DFT results

Task: estimate the r2SCAN result for the cubic PtFe2 (2 1 1) surface (space group Fd-3m, no. 227).
Answer: work function Φ 4.25 eV

Q: What does r2SCAN give for the (1 0 0) surface plane of orthorhombic calcium magnesium silicide (CaMgSi) (space group Pnma, no. 62)?
A: The surface energy σ is 0.91 J/m^2.

Task: estimate the r2SCAN result for HoMnSn2 (space group P21/m).
Answer: volume 23.9 Å³/atom

Q: What does r2SCAN give for cubic BiPtMg (space group F-43m, no. 216)?
A: The shear elastic modulus is 33 GPa and the modulus of elasticity is 88 GPa.

Task: estimate the r2SCAN+D4 result for monoclinic tetraphosphorus hexasulfide (P4S6) (space group P2_1/m, no. 11).
Answer: net magnetization 0.00 μ_B/atom

Q: What does r2SCAN give for the (310) surface of Ba2NbVO6 (space group I4/mmm)?
A: The surface energy σ is 1.18 J/m^2.

Task: estimate the r2SCAN result for eta-Ni6Mo6C.
Answer: volume 12.2 Å³/atom

Q: What does r2SCAN give for a neutral Se vacancy in chalcopyrite AgGaSe2 (space group I-42d)?
A: The formation energy of a vacancy of the most electronegative species is 2.54 eV and the net moment change per monovacancy (ΔM_vac) is 0.00 μB.

Task: estimate the r2SCAN result for W2N3 (space group P63/mmc).
Answer: net magnetization 0.00 μ_B/atom

Q: What does r2SCAN give for pyrochlore Mn2Lu2O7?
A: The maximum on-site magnetic moment is 2.57 μB, the magnetization is 0.59 T and the energy by which FM order is favored over the best competing order is 1 meV per magnetic atom.
In the lab, Mn2Lu2O7 (Fd-3m) shows a saturation moment per atom of 0.4727 μB (powder, 5 K, magnetization versus field).

Task: estimate the r2SCAN result for monoclinic AlMn3Sc2 (space group C2, no. 5).
Answer: formation energy per atom -0.26 eV per atom

Task: estimate the r2SCAN result for monoclinic disodium trititanate (Na2Ti3O7) (space group P2_1/m, no. 11).
Answer: volume 12.1 Å³/atom
In experiments on it, the volume is 12.16 Å³/atom (diffraction).

Q: What does a learned potential (on structures that it relaxed and DFT didn't) give for cubic ZnLi6Cl8 (space group Fm-3m, no. 225) (ion: Li, by: vacancy, directions: 1)?
A: The Li vacancy migration barrier along the lowest-energy path (machine-learning potential) is 0.22 eV.

Q: What does r2SCAN give for KSi2O4(OH) (space group C2/m)?
A: The ε_inf is 2.26, the lowest Γ-point optical vibrational wavenumber is 53 cm⁻¹ and the max. Gamma-point phonon frequency (incl. LO/TO splitting) is 1940 cm⁻¹.

Task: estimate the derived from AFQMC on cohesion (with the RPA's size correction) result for cubic ordered Mg0.75Zn0.25S (space group P-43m, no. 215).
Answer: correlation part of the cohesive energy 1.10 eV per atom

Task: estimate the r2SCAN result for Magnéli phase tetravanadium heptoxide.
Answer: shear elastic modulus 88 GPa and modulus of elasticity 232 GPa